Computed values

Task: estimate the DFT (PBEsol) result for a Hf-on-Y substitution (Hf_Y) in YScInN3 in Imm2 (1 out of 5).
Answer: lattice constant a 3.290 Å, lattice constant b 4.657 Å, lattice constant c 9.798 Å, mean distance from the doped site to its 6 nearest neighbours 2.235 Å and change in volume per atom -1.569 %

Task: estimate the r2SCAN meta-GGA result for Zr3Ni3Sb4 in I-43d.
Answer: lattice constant a 9.094 Å
In experiments on it, a = 9.062 Å (295 K, diffraction).

Task: estimate the DFT (PBE) result for PtSi4 in P4/nbm.
Answer: lattice constant a 5.749 Å and lattice constant c 4.618 Å

Task: estimate the r2SCAN meta-GGA result for an Au-on-Hg substitution (Au_Hg) in CsCl-type LiHg in Pm-3m (1 out of 16).
Answer: lattice constant a 3.279 Å, mean distance from the doped site to its 8 nearest neighbours 2.745 Å and change in volume per atom -1.295 %

Q: What does PBE+D3(BJ) give for ordered Sn0.5Ge0.5S2 in P2/m?
A: The lattice constant a is 5.769 Å, the lattice constant b is 3.541 Å, the lattice constant c is 6.154 Å, the density is 4.221 g/cm³, the mean distance to the nearest neighbour is 2.463 Å and the β of the conventional cell is 90.18 °.

Q: What does DFT (PBE) give for cubic boron nitride?
A: The lattice constant a is 3.626 Å, the density is 3.459 g/cm³, the mean distance to the nearest neighbour is 1.570 Å and the mean distance from B to its 4 nearest neighbours is 1.570 Å.
In the lab, BN (F-43m) shows a = 3.615 Å (zincblende, 298 K) and a density of 3480 kg/m³, or 3.48 g/cm³ (cubic (β)).

Task: estimate the DFT (PBE) result for Sb2AsPF in C2/m.
Answer: lattice constant a 11.40 Å, lattice constant b 3.942 Å, lattice constant c 11.90 Å, density 5.034 g/cm³, mean distance to the nearest neighbour 2.362 Å and β of the conventional cell 114.6 °

Q: What does DFT (PBEsol) give for elemental tantalum in Im-3m?
A: The lattice constant a is 3.282 Å.
When it is measured, a = 3.303 Å (bcc, bulk).

Q: What does DFT (PBEsol) give for an Ag-on-Pt substitution (Ag_Pt) in orthorhombic platinum monosilicide in Pnma (6.25% Ag doping)?
A: The lattice constant a is 5.602 Å, the lattice constant b is 3.602 Å, the lattice constant c is 5.942 Å, the mean distance from the doped site to its 10 nearest neighbours is 2.696 Å and the change in volume per atom is 0.657 %.

Task: estimate the r2SCAN+D3(BJ) result for an Au-on-Cd substitution (Au_Cd) in PbCdTe2 in R3m (1 out of 7).
Answer: lattice constant a 4.527 Å, lattice constant c 25.48 Å, mean distance from the doped site to its 4 nearest neighbours 2.693 Å and change in volume per atom -1.615 %

Q: What does r2SCAN meta-GGA give for a Pb-on-Na substitution (Pb_Na) in KNa2BN2 in I4/mmm (1 out of 10)?
A: The lattice constant a is 4.337 Å, the lattice constant c is 10.07 Å, the mean distance from the doped site to its 4 nearest neighbours is 2.706 Å and the change in volume per atom is 4.360 %.

Task: estimate the rev-vdW-DF2 result for As substituting for Se (site 1 of 3) in Ti2ZrS3Se3 in P3m1 (16.7% As).
Answer: lattice constant a 3.518 Å, mean distance from the doped site to its 3 nearest neighbours 2.672 Å and change in volume per atom -1.518 %

Task: estimate the DFT (PBEsol) result for Fe substituting for Ga in In3GaP4 in Amm2 (1 in 4).
Answer: lattice constant a 4.071 Å, lattice constant b 8.115 Å, lattice constant c 11.54 Å, mean distance from the doped site to its 4 nearest neighbours 2.313 Å and change in volume per atom -0.784 %

Q: What does DFT (PBEsol) give for an As-on-Si substitution (As_Si) (next to 1 Pd and 5 Pt) in Pt3PdGe2Si2 in Pm (12.5% As doping)?
A: The lattice constant a is 5.669 Å, the lattice constant b is 3.637 Å, the lattice constant c is 6.075 Å, the mean distance from the doped site to its 6 nearest neighbours is 2.600 Å and the change in volume per atom is 0.959 %.

Q: What does DFT-LDA give for a Cd-on-Hg substitution (Cd_Hg) in HgTi3 in Pm-3m (1 out of 8)?
A: The lattice constant a is 4.037 Å, the mean distance from the doped site to its 12 nearest neighbours is 2.851 Å and the change in volume per atom is 0.048 %.

Task: estimate the DFT (PBE) result for antiferrodistortive strontium titanium oxide.
Answer: lattice constant a 5.564 Å, lattice constant c 7.900 Å, density 4.984 g/cm³, mean distance to the nearest neighbour 2.115 Å and mean distance from Ti to its 6 nearest neighbours 1.974 Å
When it is measured, a = 5.51, c = 7.798 Å (tetragonal, below 105 K). When SrTiO3 (isometric, Pm-3m) is measured, the density is 5.13 g/cm³ (single crystal).

Task: estimate the DFT (PBEsol) result for Si substituting for Sb in CuPt-ordered In2AsSb in R3m (1 in 7).
Answer: lattice constant a 4.414 Å, lattice constant c 21.87 Å, mean distance from the doped site to its 4 nearest neighbours 2.566 Å and change in volume per atom -1.978 %

Task: estimate the DFT (PBE) result for Cd substituting for Zn in cubic perovskite KZnF3 in Pm-3m (1 in 8).
Answer: lattice constant a 4.166 Å, mean distance from the doped site to its 6 nearest neighbours 2.213 Å and change in volume per atom 2.835 %

Task: estimate the DFT (PBE) result for a S-on-N substitution (S_N) in CuAu-ordered Ga0.5Al0.5N in P-4m2 (1 out of 16).
Answer: lattice constant a 3.213 Å, lattice constant c 4.530 Å, mean distance from the doped site to its 4 nearest neighbours 2.304 Å and change in volume per atom 4.432 %

Task: estimate the DFT (PBE) result for a H-on-C substitution (H_C) in Na5C3N6 in Im-3m (1 out of 6).
Answer: lattice constant a 7.243 Å, mean distance from the doped site to its 2 nearest neighbours 1.146 Å and change in volume per atom -1.405 %

Q: What does DFT (PBEsol) give for delafossite CuInO2 in R-3m?
A: The lattice constant a is 3.310 Å, the lattice constant c is 17.31 Å, the density is 6.380 g/cm³, the mean distance to the nearest neighbour is 1.915 Å and the shortest distance between two atoms is 1.824 Å.
Experimentally, CuInO2 (R-3m) has a = 3.292, c = 17.388 Å (delafossite).

Q: What does DFT (PBEsol) give for ordered Mg0.25Zn0.75O in P-4m2?
A: The lattice constant a is 3.233 Å and the lattice constant c is 9.026 Å.

Q: What does DFT (PBE) give for a Se-on-P substitution (Se_P) in Hg2PI in R3m (14.3% Se doping)?
A: The lattice constant a is 4.487 Å, the lattice constant c is 23.95 Å, the mean distance from the doped site to its 4 nearest neighbours is 2.806 Å and the change in volume per atom is 1.583 %.

Q: What does DFT (PBEsol) give for Ga6N5As in P3m1?
A: The lattice constant a is 3.268 Å and the lattice constant c is 16.71 Å.